{"compound": "diopside (calcium magnesium disilicate)", "space_group": "C2/c", "method": "rev-vdW-DF2", "bulk modulus K [GPa]": 111, "measured": "bulk modulus = 113 GPa (clinopyroxene, elasticity measurement)"}
{"compound": "Li2In2SiSe6", "space_group": "Cc", "method": "AM05", "calculated smallest direct band-gap energy E_g,dir [eV]": 1.58, "measured": "band gap = 2.54 eV (powder)"}